Simulation summary

* Nb2VN3 [Amm2]: DFT (r2SCAN) volume 10.1 Å^3/atom
* BaRhIrAl2 [I-4m2]: SG4 (remark: without LO-TO splitting) highest-frequency Γ mode without LO–TO splitting 355 cm-1
* Ca2As2O7 [P-1]: DFT (r2SCAN) min. optical phonon freq. at Γ (imag. as negative) 63.12 cm-1, direction-averaged optical dielectric constant 3.121, static refractive index n(0) averaged over directions 1.766
* Pt4AgTiCu4 [Pmmm], at 5 GPa: DFT (r2SCAN) min. optical phonon freq. at Γ (imag. as negative) 45.49 cm-1
* AgRh2Si [P4/mmm]: DFT-PBEsol formation energy -0.49 eV per atom
* LaAgNiZn [R3m]: HSE12s average DOS within approximately ±0.2 eV of the Fermi level 0.534 states/eV per atom, mean carrier speed at the Fermi energy 5.276 10⁵ m/s, G_VRH 22.88 GPa, aggregate Young's modulus Y (VRH) 61.92 GPa, elastic modulus C11 108.6 GPa, elastic modulus C12 60.59 GPa
* Ag2La2ON3 [Pm]: DFT-PBEsol min. optical phonon freq. at Γ (imag. as negative) 66.19 cm-1
* KTlIn2Cl4 [P2/m]: DFT-PBEsol direction-averaged optical dielectric constant 4.412, static refractive index n(0) averaged over directions 2.101
* HfMnCu3Zn [R3m]: DFT-PBEsol (remark: not the ground state) bulk modulus 145 GPa
* ScAl3N4 [Amm2], +1% biaxial strain in the (010) plane: DFT (r2SCAN) (remark: without LO-TO splitting) highest-frequency Γ mode without LO–TO splitting 734 cm-1
* RbH [P63/mmc]: PET-OMAD-S (machine-learned potential) volume 25.7 Å^3/atom; vs experimental value: RbH (Fm-3m): volume = 27.35 Å³/atom (298 K, diffraction)
* Fe7Co [Im-3m]: DFT (r2SCAN) magnetization M 2.51 Bohr magnetons per atom
* MgCd3SeTe2S [Pm]: DFT-PBEsol bulk modulus 46 GPa
* Zr2Cu2GaAl [P-6m2]: DFT-PBEsol elastic modulus C33 156.7 GPa, elastic modulus C44 80.88 GPa, isotropically averaged Drude plasma energy 3.938 eV, in-plane Drude plasma frequency 3.656 eV, ωp ∥ c 4.449 eV, direction-averaged ρλ 11.91 10⁻¹⁶ Ω m²
* Sn2O3 [C2/m], -1% biaxial strain in the (001) plane: rVV10 volume 15.8 Å^3/atom
* Ge4AsP3 [I4mm], at 9 GPa: hybrid DFT (HSE06) (remark: without LO-TO splitting) highest-frequency Γ mode without LO–TO splitting 368 cm-1
* Mg2HgZnSe4 [I-42m]: DFT-PBEsol (remark: doubtful) static dielectric constant ε0 10.8
* TaRuAl [I4mm]: DFT-PBEsol volume 15.0 Å^3/atom
* Ag2SiSe3 [Cmc21]: DFT (r2SCAN) direction-averaged hole mass mh (harmonic mean) 0.748 m₀
* WSSe [P-6m2], +2.4% shear strain between [1-100] and [0001]: GFN1-xTB (tight binding) (remark: doubtful: it relaxed to a cell whose proportions differ from the given one's by over 8%) min. optical phonon freq. at Γ (imag. as negative) 22.44 cm-1
* VWMoRu [F-43m]: RPA@r2SCAN formation energy -0.07 eV per atom
* Hf3Se [Cmcm]: SevenNet-0 (machine-learned potential) (remark: doubtful: it relaxed to a cell whose proportions differ from the given one's by over 8%) G_VRH 35.29 GPa, aggregate Young's modulus Y (VRH) 96.09 GPa, Poisson's ratio from the Hill-averaged bulk and shear moduli 0.361, speed of sound (longitudinal, polycrystalline) 3.653 km/s, polycrystalline transverse sound velocity 1.701 km/s, Debye temperature ΘD from the average sound velocity 207.0 K
* Sr2PdZn [R3m]: DFT (r2SCAN) volume 33.4 Å^3/atom
* BaSr5O6 [P-62m]: GW (G0W0@r2SCAN) calculated bandgap energy 4.43 eV
* CdBe3S3Se [Pmm2]: DFT (r2SCAN) min. optical phonon freq. at Γ (imag. as negative) 68.20 cm-1, direction-averaged optical dielectric constant 5.341, static refractive index n(0) averaged over directions 2.311
* HfMo2Si2C5 [P3m1], on the lattice of TiMo2Si2C5: hybrid DFT (HSE06) (remark: doubtful: the k-mesh, or the interpolation on it, may be too coarse) average DOS within approximately ±0.2 eV of the Fermi level 0.287 states/eV per atom
* Hf2S [P63/mmc], +2.4% biaxial strain in the (10-10) plane: DFT-PBEsol (remark: without LO-TO splitting) highest-frequency Γ mode without LO–TO splitting 300 cm-1
* ZnAsS3 [C2/m], +1.5% biaxial strain in the (001) plane, other dimensions held: PET-MAD-S 1.6+D3(BJ) (machine-learned potential) (remark: without LO-TO splitting) highest-frequency Γ mode without LO–TO splitting 414 cm-1
* NiSn [P63/mmc]: DFT (r2SCAN) volume 17.0 Å^3/atom; vs experimental value: volume = 18.18 Å³/atom (diffraction)
* LaMo2Sn2C [P4/mmm]: DFT-PBEsol bulk modulus 147 GPa
* Sc3Ti3W2Zn4 [I4/mmm]: DFT (LDA) magnetization M 0.04 Bohr magnetons per atom
* BaSrSb2O4Cl2 [Amm2]: MACE-MPA-0+D3(BJ) (machine-learned potential) volume 19.9 Å^3/atom